{"compound": "RbAgB₂F₈", "space_group": "Amm2, no. 38", "method": "r2SCAN meta-GGA", "computed band gap [eV]": 4.31}
{"compound": "marcasite-type RuP₂", "method": "GLLB-SC", "computed band gap [eV]": 0.66, "experiment": "band gap 1.0 eV (powder, 300 K, handbook value)"}
{"compound": "ordered Ga₀.₂₅Al₀.₇₅P", "space_group": "Cc, no. 9", "system": "carbon substitutional on phosphorus (site 2 of 4), 12.5% C", "method": "r2SCAN meta-GGA", "computed widest gap near the Fermi level [eV]": 1.631, "computed gap between filled and empty levels [eV]": 0.000}
{"compound": "SnGeSc2Te5", "space_group": "Cm", "method": "DFT (PBE)", "formation energy [eV per atom]": -0.71}
{"compound": "LiI", "space_group": "Fm-3m", "system": "(110) surface, 8.5 Å film", "method": "HSE06@PBE", "ionization potential [eV]": 6.63, "experiment": "LiI (Fm-3m): ionisation energy 7.3 eV (photoemission threshold)"}
{"compound": "Cs2Rb2Cl3Br", "space_group": "Pmm2", "system": "Te substituting for Cl (next to 4 Br, 2 Cl, 4 Cs and 4 Rb), under +0.8% of biaxial strain in the (100) plane ({110} on the underlying tetragonal axes), 8.33% Te", "method": "HSE06@PBE", "computed widest gap near the Fermi level [eV]": 2.880, "computed gap between filled and empty levels [eV]": 1.079, "net spin moment of the cell [μB]": 1, "largest spin moment on one atom [μB]": 0.332}
{"compound": "AlYO3", "space_group": "P3m1", "system": "(11-20) surface, 9.9 Å film", "method": "DFT (PBE)", "remark": "doubtful: it includes the strain energy of another functional's geometry", "surface energy [J/m²]": 0.01}
{"compound": "CsSrCl₃ (110)", "space_group": "Cmcm, no. 63", "system": "12.4 Å film", "method": "PBE+D3", "remark": "doubtful: it includes the strain energy of another functional's geometry", "surface energy [J/m²]": 0.40}
{"compound": "Lu₂Zn₁₇", "space_group": "R3̄m, no. 166", "method": "DFT-LDA", "remark": "doubtful: it includes the strain energy of another functional's geometry", "formation energy [eV per atom]": -0.21}
{"compound": "BeZnSTe", "space_group": "R3m, no. 160", "method": "DFT (PBE)", "volume [Å³ per atom]": 21.7}
{"compound": "Cu3Au-type TiPt₃ (111)", "system": "9.0 Å film", "method": "optB88-vdW", "computed band gap [eV]": 0.00}
{"compound": "alpha-cristobalite-like CO₂ (100)", "system": "10.2 Å film", "method": "r2SCAN meta-GGA", "computed smallest direct gap [eV]": 5.907}
{"compound": "ordered Cd₀.₅Zn₀.₅Cl₂", "space_group": "C2/m, no. 12", "method": "PBE+D3(BJ)", "formation energy [eV per atom]": -1.20}
{"compound": "CuIn₂PS₂", "space_group": "I4̄m2, no. 119", "system": "arsenic substitutional on sulfur, 10% As", "method": "DFT (PBEsol)", "remark": "doubtful", "net spin moment of the cell [μB]": 0.332, "largest spin moment on one atom [μB]": 0.042}
{"compound": "In2GaAlO6", "space_group": "P-6m2", "method": "DFT (PBEsol)", "elastic constant C13 [GPa]": 135.9, "elastic constant C33 [GPa]": 298.1, "elastic constant C44 [GPa]": 101.9}
{"compound": "vacancy-ordered double perovskite Cs₂PtBr₆ (110)", "space_group": "Fm3̄m, no. 225", "system": "15.0 Å film", "method": "PBE0@PBE", "electron affinity [eV]": 4.51}